Simulation summary

RuIr5 [Cmmm, no. 65] / HSE06 hybrid DFT / formation enthalpy -0.03 eV per atom
WCuPtNi [I-4m2, no. 119] / r²SCAN+rVV10 / average DOS within approximately ±0.2 eV of the Fermi level 0.707 states/eV per atom / mean magnitude of the group velocity on the Fermi surface 3.017 10⁵ m/s
PbS [F-43m] / WC / volume 34.9 Å^3/atom [lab value: PbS (Fm-3m): volume 25.98 Å³/atom (200 K, diffraction)]
ZrS2Br2 [C2/m, no. 12] / rVV10 / formation enthalpy -1.42 eV per atom